- tetragonal perovskite SRO (I4/mcm, tetragonal), (001)-plane biaxial strain: -1%: MACE-MPA-0 (machine-learned potential) E_strained − E_unstrained 1.372 meV/atom, mean in-plane stress σ∥ (positive = tensile) -1.768 GPa
- tetragonal NaGa4 (I4/mmm, tetragonal): PET-OMAD-S (machine-learned potential) atomic volume 19.6 Å³ per atom; vs experiment: volume 20.17 Å³/atom (diffraction)